{"formula": "GaLa2Ca", "sg": "P4mm, #99", "xc": "PET-MAD-S 1.6 (machine-learned potential)", "elastic stiffness c44 [GPa]": 23.94, "polycrystalline Poisson's ratio ν (Hill average)": 0.291, "speed of sound (longitudinal, polycrystalline) [km s⁻¹]": 3.047, "transverse sound velocity v_t of the polycrystalline aggregate [km s⁻¹]": 1.655, "elastic Debye temperature θ_D [K]": 173.4}
{"formula": "B20 manganese monosilicide", "case": "+1.5% biaxial strain parallel to (001)", "observed": "unstrained MnSi (P213): volume 11.82 Å³/atom (diffraction)", "xc": "r2SCAN", "mean atomic volume [Å^3/atom]": 12}
{"formula": "SnBe2GeSb2As2", "sg": "C2, #5", "xc": "r2SCAN", "⟨d⟩ from the Sb site to its 4 NNs [Å]": 2.567}
{"formula": "SiH3I", "sg": "Pmn21, #31", "case": "P = 1.5 GPa", "xc": "HSE06+D3", "calculated E_g [eV]": 4.1}